Calculated properties

GLLB-SC predicts that cubic CsK2Sb (pressurized to 1.5 GPa) has a calculated band gap of 3.4 eV. In the lab, CsK2Sb (cubic, Fm-3m) shows a band gap of 1.0 eV (p-type photocathode).
PET-OMAD-S (machine-learned potential) predicts that rhombohedral Y2ScInN4 [R-3m] has a lowest optical phonon at the zone centre (negative if imaginary) of 94.71 cm⁻¹.
PBE gives CuAu-I Ga0.5Al0.5As (-0.8% axial strain in the [001] direction) a hole mass (harmonic mean over directions) of 0.162 m_e.
HSE06@PBE predicts that cubic TlCl [Fm-3m] has a calculated smallest direct gap of 3.064 eV. As measured, TlCl (Pm-3m) has a smallest direct gap of 3.42 eV.
WC gives rhombohedral TiTaC2 [R-3m] a calculated band gap of 0.0 eV.
PET-MAD-S 1.6 (machine-learned potential) predicts that tetragonal ordered Sc0.5Al0.5N [P4/mmm] (+3.6% strain along [110], no Poisson relaxation) has an energy relative to the unstrained cell of 14.45 meV/atom and a uniaxial stress, positive in tension of 11.91 GPa.
LDA predicts that wurtzite AlSb [P63mc] has a hole mass (harmonic mean over directions) of 0.199 m_e. In the lab, AlSb (F-43m) shows a hole mass of 0.4 m_e (mean value).
GW (G₀W₀@LDA) predicts that zinc-blende GaAs [F-43m] ((111) plane strained biaxially by -3%) has a calculated smallest direct gap of 1.132 eV. Measurements on unstrained GaAs (F-43m) find a band gap of 1.43 eV (bulk).
PBEsol gives CsCl-type TaW a volume of 17 Å³/atom.
PET-OMAD-S (machine-learned potential) gives cubic K4IF3 [Pm-3m] (remark: doubtful: the cell and its end members may not have kept one structure) an energy of mixing from KI and KF in the Fm-3m structure of 273.5 meV/atom.
LDA predicts that trigonal ScInAlN3 [P3m1] has an elastic constant C33 of 460.1 GPa, an elastic constant C44 of 119.6 GPa, a Poisson's ratio (Hill average) of 0.252, a longitudinal speed of sound in a polycrystal of 8.206 km/s, a transverse speed of sound in a polycrystal of 4.725 km/s and an elastic Debye temperature of 714.2 K.
r2SCAN gives Al4P3As [R3m] a formation energy of -0.7 eV/atom.
PBEsol predicts that rutile SnO2 [P42/mnm] has an electron effective mass of 0.18 m_e. In experiments on it, the electron mass is 0.3 m_e (density-of-states).
PBEsol gives Li3Sb [Fm-3m] (+0.8% uniaxial strain along [110]) a volume of 17 Å³/atom. When unstrained Li3Sb (Fm-3m) is measured, the volume is 17.64 Å³/atom (diffraction).
PET-OMat-S (machine-learned potential) predicts that AlB2-type TiB2 [P6/mmm] ((0001) plane strained biaxially by -1%) has a volume of 8 Å³/atom. Experimentally, unstrained TiB2 (P6/mmm) has a volume of 8.59 Å³/atom (diffraction).
LDA gives rhombohedral NaN3 a volume of 13 Å³/atom.
PET-MAD-S 1.6 (machine-learned potential) predicts that YGaN2 [P-4m2] (-0.75% biaxial strain in the (110) plane) has a volume of 14 Å³/atom.
PBEsol gives tetragonal TiSiC2 [P-4m2] a bulk modulus of 193 GPa.
r2SCAN gives Pt [Fm-3m] (at 2.5 GPa) a density of states within about 0.2 eV of the Fermi level of 1.732 states/eV per atom and a mean Fermi velocity of 4.325 10⁵ m/s.
PBEsol predicts that tetragonal KLiTe [P4/nmm] (remark: without LO-TO splitting) has a highest zone-center phonon of 334 cm-1.
PBE gives 211 MAX phase Nb2AlC (constrained to the Nb2GaC lattice) a density of states within about 0.2 eV of the Fermi level of 0.399 states/eV per atom.
mBJ predicts that chalcopyrite LiGaSe2 has a calculated smallest direct gap of 3.337 eV. When it is measured, the band gap is 3.4 eV (powder, optical band gap).
SevenNet-0 (machine-learned potential) gives tetragonal Ta2RhCu [I4/mmm] an elastic constant C11 of 200.0 GPa, an elastic constant C12 of 162.6 GPa, an elastic constant C13 of 180.2 GPa, an elastic constant C33 of 258.4 GPa and an elastic constant C44 of 69.01 GPa.
r2SCAN predicts that cubic Rb2Se has a volume of 44 Å³/atom. Experimentally, it has a volume of 42.97 Å³/atom (diffraction).